Computed values

Task: estimate the HISS result for Cu2ZnTiS4 [I-4].
Answer: computed HISS band gap 2.23 eV and computed smallest vertical gap relative to the band gap E_g, both from HISS 0.43 eV

Task: estimate the HISS result for chalcopyrite CuGaSe2 [I-42d].
Answer: computed HISS band gap 1.82 eV and computed smallest vertical gap relative to the band gap E_g, both from HISS 0.00 eV
In the lab, it shows a band gap of 1.68 eV (chalcopyrite, 300 K).

Task: estimate the HISS result for BC2N [R3m].
Answer: computed HISS band gap 5.79 eV and computed smallest vertical gap relative to the band gap E_g, both from HISS 2.36 eV
In experiments on BC2N (phase not stated), the band gap is 2.0 eV.

Q: What does HISS give for GaAlN2 [P3m1]?
A: The computed HISS band gap is 5.11 eV and the computed smallest vertical gap relative to the band gap E_g, both from HISS is 0.00 eV.

Task: estimate the HISS result for α-BeO.
Answer: computed HISS band gap 10.80 eV and computed smallest vertical gap relative to the band gap E_g, both from HISS 0.00 eV
When BeO (P63mc) is measured, the band gap is 10.6 eV.

Q: What does HISS give for CuBe2BS4 [I-4]?
A: The computed HISS band gap is 3.53 eV and the computed smallest vertical gap relative to the band gap E_g, both from HISS is 0.00 eV.

Q: What does HISS give for ZnGaGeN3 [P21]?
A: The computed HISS band gap is 3.80 eV and the computed smallest vertical gap relative to the band gap E_g, both from HISS is 0.00 eV.
Experiment gives ZnGaGeN3 (alloy, P63mc) a band gap of 3.03 eV (diffuse reflectance).

Q: What does HISS give for Li2YScCO2 [R3m]?
A: The computed HISS band gap is 1.63 eV and the computed smallest vertical gap relative to the band gap E_g, both from HISS is 0.34 eV.

Q: What does HISS give for As4Te3S3 [P1]?
A: The computed HISS band gap is 1.27 eV and the computed smallest vertical gap relative to the band gap E_g, both from HISS is 0.32 eV.